Calculated properties

Crystal  Symmetry  Case  observed  Functional  Remark  Result
In1 N2 Sc1  R-3m  biaxially strained by +3% in the (11-20) plane, cell otherwise fixed  -  GGA-PBEsol  -  avg. NN distance r_NN 2.294 Å; shortest bond length from Sc to its first coordination sphere 2.273 Å; longest Sc–neighbour distance in the first coordination sphere 2.308 Å
Eu3 F2 In2 O5  I4/mmm  -  -  GGA-PBEsol  -  E_f -2.47 eV/atom
Al1 As3 In2  I-4m2  ε_biax = -3.6% in the (110) plane  -  r²SCAN  without LO-TO splitting  highest-frequency Γ mode without LO–TO splitting 354 cm-1
S1 Se3 Zr2  -  free-standing 2D crystal, under an in-plane biaxial strain of +3%  -  MS2  -  calculated smallest valence-to-conduction band gap at the same k-point 1.241 eV
C2 Ge1 Si3  P3m1  at 6 gigapascals  -  GGA-PBEsol  -  cell length a 3.025 Å; length of lattice vector c 18.87 Å; ρ_calc 4.016 g/cc; avg. NN distance r_NN 2.025 Å
Nb1 Se2  -  free-standing 2D crystal  -  r²SCAN  -  E_vac − E_F 5.71 eV
Ba1 Nb2 O6 Sr1  Fm-3m  ε_biax = +1% in the (001) plane  -  r²SCAN  -  electronic density of states near the Fermi level (within about 0.2 eV) 0.259 states/eV per atom; E_strained − E_unstrained 3.139 meV atom⁻¹; avg. in-plane stress (+ = tension) 3.703 GPa
TiSi3O8  P3  -  -  r²SCAN  -  calculated VBM–CBM gap 4.79 eV
Cu4SnN4  P-43m  -  -  PET-OMat-S (machine-learned potential)  -  Voigt–Reuss–Hill shear modulus 51.57 GPa; Hill Young's modulus E_H 138.0 GPa; elastic constant C11 211.9 GPa; elastic constant C12 106.3 GPa; elastic constant C44 50.77 GPa
In1 P1  -  -2% axial strain in the [110] direction  unstrained In1 P1 (zincblende, F-43m): band gap = 1.42 eV  GW (G0W0@LDA)  -  calculated smallest valence-to-conduction band gap at the same k-point 0.949 eV
hexagonal BN  -  -3% axial strain in the [11-20] direction  BN (hexagonal (h-BN), P63/mmc): smallest direct gap = 6.45 eV (film, doped, 300 K, photocurrent excitation spectroscopy)  GW (G0W0@PBEsol)  -  calculated smallest valence-to-conduction band gap at the same k-point 5.205 eV
Ba1 O6 Pb1 Ru2  Imm2  -  -  HSE  -  calculated VBM–CBM gap 0.00 eV
Au2GaBSi2  P-6m2  on the lattice of Cu2GaBSi2  -  LDA  -  electronic density of states near the Fermi level (within about 0.2 eV) 0.252 states/eV per atom
La2 O6 Sr1 Ti1  R32  -  -  LAK  doubtful: it includes the strain energy of another functional's geometry  E_f -3.26 eV/atom
Ag1 C2 K1 Mo2  P-6m2  -0.75% axial strain in the [0001] direction  -  RPBE  -  average volume per atom 16.2 A^3/atom
InGaPSb  R3m  -1% biaxial strain in the (0001) plane  -  PBE+D4  -  calculated VBM–CBM gap 0.00 eV
tetragonal BaTiO3  P4mm  -  formation enthalpy = -1659.8 kJ/mol (298 K)  PW91  -  E_f -3.21 eV/atom
MnFePtNi9  P4mm  -  -  GGA-PBEsol  -  electronic density of states near the Fermi level (within about 0.4 eV) 1.139 states/eV per atom; electron spin polarization in an energy window around E_F -34.52 %; maximum spin magnetic moment on a single atom 3.207 μ_B
tetragonal rutile SnO2  -  -  electron mass = 0.3 m_e (density-of-states)  r²SCAN  -  conduction-band effective mass 0.21 m0
VGeSi  Fdd2  +1.5% uniaxial strain along [100]  -  LDA (VWN)  -  electronic density of states near the Fermi level (within about 0.2 eV) 0.644 states/eV per atom
CsCl-type CsI  Pm-3m  -1.2% biaxial strain in the (110) plane  unstrained CsI (B2 (CsCl-type), Pm-3m): band gap = 6.3 eV  HSE06@PBE  -  calculated VBM–CBM gap 4.58 eV
Al2 In1 N4 Sc1  P3m1  -  -  GGA-PBE  -  lowest zone-center optical phonon frequency (negative if imaginary) 84.02 cm-1
KAg3Se2  C2/m  -1.5% biaxial strain in the (010) plane  -  GGA-PBE  -  E_strained − E_unstrained 1.967 meV atom⁻¹; avg. in-plane stress (+ = tension) -0.839 GPa
Nb1 O6 Pb2 Ti1  P4/mmm  at 10 gigapascals  -  GGA-PBE  -  electronic density of states near the Fermi level (within about 0.2 eV) 0.221 states/eV per atom
C1 Ge2 Sn3  Imm2  -  -  PET-OMat-S (machine-learned potential)  without LO-TO splitting  highest-frequency Γ mode without LO–TO splitting 581 cm-1
Ge2 Mg1 O6 Zn1  R3  -  -  GGA-PBE  -  E_f -1.83 eV/atom
Hg1 Se2 Zn1  P6_3mc  -  -  TASK  -  conduction-band effective mass 0.08 m0
Cd1 F4 Zn1  Cmmm  at 6 gigapascals  -  HSE06@PBE  -  calculated smallest valence-to-conduction band gap at the same k-point 5.360 eV
Al3 As1 P2  P3m1  -  -  LDA  -  hole eff. mass (directional harmonic avg.) 0.307 m0; Voigt–Reuss–Hill shear modulus 44.92 GPa; Hill Young's modulus E_H 114.5 GPa; elastic constant C11 153.6 GPa; elastic constant C12 54.96 GPa
Al1 Nb1 O6 Sr2  P4/mmm  -  -  PW91  -  calculated smallest valence-to-conduction band gap at the same k-point 1.101 eV
CsCl-type RuAl  -  -  formation enthalpy = -120 kJ/mol  LDA  -  E_f -0.65 eV/atom
CuAu2In3  P3m1  -  -  RPBE  -  calculated VBM–CBM gap 0.00 eV